We ran hybrid DFT (HSE06) on Cu2InGaSe2S2 (space group Fmm2, orthorhombic) and found that its calculated band gap is 1.09 eV. Measurements on Cu2InGaSe2S2 (alloy, I-42d) find a band gap of 1.56 eV (nanostructure, 295 K, optical absorption).
We ran PBEsol+SOC on Ti3RePd2 (space group P4/mmm, tetragonal) and found that its density of states within about 0.2 eV of the Fermi level is 0.993 states/eV per atom.